hexagonal zinc telluride (P63mc, no. 186) / LDA / volume: 27 Å³ per atom [experiment: volume = 27.59 Å³/atom (diffraction)]
InTeBr (P21/c, no. 14) / optB86b-vdW / volume: 35 Å³ per atom [experiment: volume = 34.31 Å³/atom (diffraction)]
Ba2CaHg2 (P4/mbm, no. 127) / r²SCAN+rVV10 / volume: 38 Å³ per atom
trilithium hexafluorogallate (Cm, no. 8) / r²SCAN / volume: 10 Å³ per atom [experiment: Li3GaF6 (C2/c): volume = 10.22 Å³/atom (293 K, diffraction)]
ThCr2Si2-type SrCo2Si2 / PBEsol / volume: 16 Å³ per atom
HfAl5 (P4/mmm, no. 123) / r²SCAN / volume: 17 Å³ per atom
Cs2HfF6 (Fm-3m) / r²SCAN / volume: 22 Å³ per atom [experiment: Cs2HfF6 (P-3m1): volume = 19.65 Å³/atom (diffraction)]
Ca6NiGe (Amm2, no. 38) / r²SCAN / volume: 32 Å³ per atom
TcIrB4 (P21/m, no. 11) / r²SCAN+rVV10 / volume: 9 Å³ per atom
Sc2PbTe (P-6m2, no. 187) / r²SCAN+rVV10 / volume: 26 Å³ per atom
Hg2BrCl (I4mm, no. 107) / r²SCAN+rVV10 / volume: 28 Å³ per atom
LaRuIrBe2 (I-4m2) / r²SCAN / volume: 17 Å³ per atom
CsSnBrCl2 (P4/mbm, no. 127) / r²SCAN+rVV10 / volume: 34 Å³ per atom
RuCu2AlSi (Cmcm, no. 63) / r²SCAN / volume: 12 Å³ per atom
TiCuP (P4/nmm, no. 129) / r²SCAN / volume: 13 Å³ per atom
TlSbS2 (P-1) / r²SCAN / volume: 29 Å³ per atom
CsLaO2 (P63/mmc, no. 194) / HSE06 / volume: 21 Å³ per atom
TiO(OH)2 (Amm2) / r²SCAN+rVV10 / volume: 9 Å³ per atom
cesium hexafluorovanadate(V) (R-3, no. 148) / r²SCAN+rVV10 / volume: 16 Å³ per atom
PbNbS2 (P-6m2, no. 187) / PBEsol / volume: 21 Å³ per atom
Pr4O5Se (Cm) / r²SCAN / volume: 19 Å³ per atom
Ti4MoSb (P-3m1) / r²SCAN / volume: 17 Å³ per atom
Sr3Cd3Sb4 (I-43d) / r²SCAN+rVV10 / volume: 29 Å³ per atom
Ta4GeP (P4/mcc) / r²SCAN / volume: 16 Å³ per atom
Ba3H4I2 (P3m1, no. 156) / r²SCAN+rVV10 / volume: 25 Å³ per atom
Ca3PN (R-3c) / r²SCAN+rVV10 / volume: 21 Å³ per atom [experiment: Ca3PN (Pm-3m): volume = 21.16 Å³/atom (diffraction)]
PaIr2BeB (I4mm, no. 107) / r²SCAN / volume: 14 Å³ per atom
PbAl2Te4 (I422, no. 97) / r²SCAN+rVV10 / volume: 32 Å³ per atom
manganese monophosphide (P63/mmc, no. 194) / r²SCAN / volume: 14 Å³ per atom [experiment: MnP (Pnma): volume = 12.34 Å³/atom (diffraction)]
L21 Fe2VSi / r²SCAN / volume: 11 Å³ per atom [experiment: volume = 11.15 Å³/atom (diffraction)]
KBiO2 (C2/c) / HSE06 / volume: 20 Å³ per atom [experiment: volume = 18.92 Å³/atom (diffraction)]
BaSn4SbSe4 (R-3m, no. 166) / PBE / volume: 30 Å³ per atom